Within GGA-PBE, a neutral O vacancy (next to 2 Zr) in HfZrO4 (P-4m2) (24-atom cell) is found to have a largest shift of a host atom of 0.090 Å.
trigonal Te was studied in GGA-PBEsol, where its lattice constant a equals 4.313 Å, its lattice constant c equals 5.961 Å, its density equals 6.621 g/cm³, its mean distance to the nearest neighbour equals 2.913 Å and its shortest distance between two atoms equals 2.913 Å. Experiment gives Te (P3121) a = 4.457, c = 5.929 Å (hexagonal (A8), 293 K) and a density of 6.24 g/cm³ (hexagonal (trigonal symmetry), 298 K).
Within SevenNet-0 (machine-learned potential), a neutral interstitial hydrogen atom in AlN (F-43m) (32-atom cell, N-rich) is found to have a defect formation energy of 1.34 eV.
Within HSE, Ba2CaPbO (P4/mmm) is found to have a theoretical band gap of 0.00 eV.
Within revPBE, the (11-20) surface of Ti2CoCuSb2 (R3m) (4.2 Å film) is found to have a density of states within about 0.2 eV of the Fermi level of 1.537 states/eV per atom.
cubic RuSe2 was studied in MACE-MPA-0 (machine-learned potential), where its volume equals 18.2 Å³/atom. As measured, it has a volume of 17.41 Å³/atom (diffraction).
Substitutional zinc on the aluminum site in ordered In0.75Al0.25P (R3m) (1 in 4) was studied in GGA-PBEsol, where its lattice constant a equals 4.066 Å, its lattice constant c equals 40.10 Å, its mean distance from the doped site to its 4 nearest neighbours equals 2.406 Å and its change in volume per atom equals -0.409 %.
Within PET-OMat-S (machine-learned potential), Ru2IrNi2Al5 (P4mm) is found to have an energy of formation of -0.72 eV/atom.
Within HSE, Ge3Si7 (Cm) is found to have a theoretical widest gap near the Fermi level of 1.091 eV and a theoretical gap between filled and empty levels of 1.091 eV. In the lab, Si0.70Ge0.30 (alloy, amorphous) shows an optical gap of 1.5 eV (film, hydrogenated amorphous alloy).
A film with its surfaces parallel to the (001) planes of BaSi (about 10 Å thick, with Ca for the outermost Ba) was studied in GGA-PBEsol, where its density of states within about 0.2 eV of the Fermi level equals 0.743 states/eV per atom.
Substitutional oxygen on the nitrogen site in Al2NP (R3m) (12.5% O) was studied in PBE+D3(BJ), where its theoretical gap between filled and empty levels equals 0.000 eV.
Se substituting for S in MnS (R-3m) (1 in 14) was studied in GGA-PBEsol, where its net spin moment of the cell equals 0.000 μB and its largest spin moment on one atom equals 4.045 μB.
The (11-20) surface plane of 2H-CuInO2 (6.6 Å film) was studied in LDA, where its surface energy equals 1.06 J/m2.
The (110) surface plane of TiRu2Al (P4/mmm) (4.3 Å film) was studied in r²SCAN (remark: doubtful), where its density of states within about 0.2 eV of the Fermi level equals 1.083 states/eV per atom.
Within AM05, Mg3ZnSSeTe2 (Pm) is found to have a hole mass (harmonic mean over directions) of 0.640 m_e and an energy of mixing from Mg4SSeTe2 and Zn4SSeTe2 in the Pm structure of 26.03 meV/atom.
Within r²SCAN, the (010) surface of WP2 (Cmc21) (22.3 Å film) is found to have a density of states within about 0.2 eV of the Fermi level of 0.249 states/eV per atom.
A neutral phosphorus vacancy (site 2 of 5) in ordered Ga0.2Al0.8P (Cm) (30-atom cell) was studied in GGA-PBE (remark: doubtful), where its net spin moment of the cell equals 0.375 μB and its largest spin moment on one atom equals 0.045 μB.
Within r2SCAN+D3(BJ), Hf3SSe2Te3 (P3m1) is found to have a lattice constant a of 3.825 Å and a lattice constant c of 19.36 Å.
Within HSE06@PBE, the (100) surface plane of GaAl2NP2 (I-4m2) (3.7 Å film) is found to have an electron affinity of 3.35 eV.
Within PET-OMat-S (machine-learned potential), HfPt2Se5Te (Cm) (remark: doubtful: it relaxed to a cell whose proportions differ from the given one's by over 8%) is found to have a shear modulus (Hill average) of 9.37 GPa, a Young's modulus (Hill average) of 23.47 GPa, a Poisson's ratio (Hill average) of 0.253, a longitudinal speed of sound in a polycrystal of 1.947 km/s, a transverse speed of sound in a polycrystal of 1.120 km/s and an elastic Debye temperature of 123.5 K.
The (100) surface of Cs2S3 (Cmc21) (3.9 Å film) was studied in vdW-DF-C09 (remark: doubtful: it includes the strain energy of another functional's geometry), where its surface energy equals 0.37 J/m2.
Within GGA-PBEsol, Mg3CdSSeTe2 (Pmm2) is found to have a mean distance from Mg to its 4 nearest neighbours of 2.656 Å.
Within LDA, the (001) surface plane of WMo2Si6 (C222) (19.7 Å film) (remark: doubtful: it includes the strain energy of another functional's geometry) is found to have a surface energy of 2.38 J/m2.
The (001) surface plane of B27-TiB (4.5 Å film) was studied in GGA-PBE, where its density of states within about 0.2 eV of the Fermi level equals 0.992 states/eV per atom.
The (100) surface of orthorhombic ZnSiN2 (Pna21) (5.2 Å film) was studied in LDA, where its electron affinity equals 3.24 eV.
LaNi2Ge2 (Fmmm) was studied in LAK (remark: doubtful), where its density of states within about 0.4 eV of the Fermi level equals 0.696 states/eV per atom.
Within GGA-PBEsol, the (11-20) surface plane of Ni2AsBi (P-6m2) (5.7 Å film) is found to have a density of states within about 0.2 eV of the Fermi level of 0.770 states/eV per atom.
Within MACE-MPA-0 (machine-learned potential), InAlP2 (P3m1) is found to have a volume of 23.6 Å³/atom.
Substitutional lanthanum on the barium site in MgCu2-type BaRh2 (1 in 8) was studied in r²SCAN, where its substitution energy equals -2.03 eV.
A film with its surfaces parallel to the (001) planes of InAs (about 14 Å thick, with Bi for the outermost As) was studied in GGA-PBEsol, where its work function equals 4.51 eV.
BiSbTe2 (P3m1) was studied in PBE+D3(BJ), where its lattice constant a equals 4.360 Å and its lattice constant c equals 23.58 Å.
Within HSE, substitutional germanium on the arsenic site (next to 1 Ga and 3 In) in ordered In0.5Ga0.5As (P3m1) (1 in 18) is found to have a largest spin moment on one atom of 0.237 μB.